Q: What does HSE06 give for LiGe2N3 (space group Cmc21)?
A: The calculated band gap is 4.43 eV.
Experimentally, it has a band gap of 4.16 eV.

Q: What does r2SCAN+rVV10 give for the (112) face of tetragonal La3In4Ge (space group I4/mcm, tetragonal)?
A: The work function is 3.77 eV.

Q: What does HSE06 give for tetragonal ordered Cd0.2Zn0.8Te (space group I-4, tetragonal)?
A: The calculated least direct gap is 2.06 eV and the calculated band gap with spin-orbit coupling is 1.75 eV.

Task: estimate the r2SCAN+rVV10 result for orthorhombic ordered BiSe0.5S2.5 (space group Cmcm, orthorhombic).
Answer: density 4.59 g/cm³, energy above competing phases 209 meV/atom and cohesive energy 2.97 eV/atom

Q: What does r²SCAN give for orthorhombic Pr2Ti3O8Br2 (space group Pbcn, orthorhombic)?
A: The bulk modulus is 86 GPa.

Q: What does HSE06 give for monoclinic Bi4Sb2S9 (space group C2/c, monoclinic)?
A: The calculated least direct gap is 2.24 eV.

Q: What does r²SCAN give for A15 Zr3Sn (space group Pm-3n, cubic)?
A: The elongation of the equilibrium shape is 1, the flatness of the equilibrium shape is 1, the mean surface energy of the equilibrium shape is 1.547 J/m², the formation energy of a 5 nm particle is -0.132 eV per atom and the sphericity of the equilibrium shape is 0.98.

Q: What does r2SCAN+D4 give for AlGeTe3 (space group P-31m)?
A: The calculated excess of a free layer's least direct gap over its band gap is 0.10 eV, the depth of a free layer's highest filled level below the vacuum's is 5.53 eV, the step in the vacuum level across a free layer is 0.00 eV, the calculated excess of a free layer's band gap over the crystal's is 0.21 eV and the net moment of a free layer is 0 μB per nm².